crystal & space group & theory & remark & result & measured \\
\hline
TiWO5 & I4mm & SCAN & doubtful & m$_e$* 0.42 m_0 & - \\
HfSiC2 & R3m & HSE06@PBE & - & calculated bandgap energy 2.07 eV & - \\
RuMo & Pm-3m, No. 221 & PET-OMat-S (machine-learned potential) & - & atomic volume 15.1 Å³ per atom & - \\
CrSr$_3$N$_3$ & P6$_3$/m, No. 176 & PBE & - & a-axis lattice constant 7.826 Å; lattice constant c 5.253 Å; mass density 4.254 g cm⁻³; average nearest-neighbor distance 2.136 Å; minimum distance from N to its nearest neighbors 1.727 Å; longest N bond length in the first coordination shell 1.727 Å & a = 7.724, c = 5.249 Å (single crystal, single-crystal X-ray diffraction) \\